Within PBE, monoclinic Ga₂O₃ (remark: without LO-TO splitting) is found to have a highest optical phonon frequency at Γ of 710 1/cm. In the lab, it shows a highest zone-centre phonon of 766.9 cm⁻¹ (monoclinic beta, single crystal, 293 K, polarized micro-Raman).
cassiterite (SnO₂) (-2% [001] uniaxial strain) was studied in PET-OMat-S (machine-learned potential), where its E_strained − E_unstrained equals 4.653 meV/atom and its tension-positive uniaxial stress equals -5.942 GPa.